Simulation summary

Crystal, Symmetry, Case, Method, Result, measured
ThNCl, R-3m, -, DD-RSH-CAM, calculated VBM–CBM gap 3.82 eV, ThNCl (P4/nmm): band gap = 3.79 eV (UV-vis diffuse reflectance)
SrMgZn2, Amm2, -, WC, calculated VBM–CBM gap 0.00 eV, -
Sc6AlN7, R-3, -, PET-OMat-S (machine-learned potential), heat of formation -1.82 eV per atom, -
CoRh3Sn8, P422, -, MACE-MPA-0 (machine-learned potential), C44 29.25 GPa; VRH Poisson's ratio 0.315; polycrystalline longitudinal elastic wave velocity vl 4.294 km s⁻¹; transverse wave speed cT in a polycrystalline solid 2.230 km s⁻¹; elastic-constant Debye temperature TD 274.9 K, -
TiRhZn, P-3m1, -, DFT-r2SCAN, cell length a 4.360 Å; c-axis length 5.253 Å; density 8.299 g/cc; average nearest-neighbor distance ⟨dNN⟩ 2.589 Å, -
WRu3, Cmmm, on the lattice of WMo3, DFT-r2SCAN, min. optical phonon freq. at Γ (imag. as negative) -198.9 cm^-1, -
MoAu3, P63/mmc, on the lattice of MoIr3, DFT-PBEsol, phonon-limited basal-plane resistivity at 300 K 34.99 μΩ·cm; phonon-limited resistivity along the c axis at 300 K 49.33 μΩ·cm; electron-phonon coupling strength λ 0.346; 300 K electron mean free path 3.749 nm, -
barium monoselenide (BaSe), P6_3/mmc, -, DFT-HSE06, calculated VBM–CBM gap 2.55 eV, "BaSe (phase not stated): band gap = 3.42 eV (2 K, indirect, X-Γ)"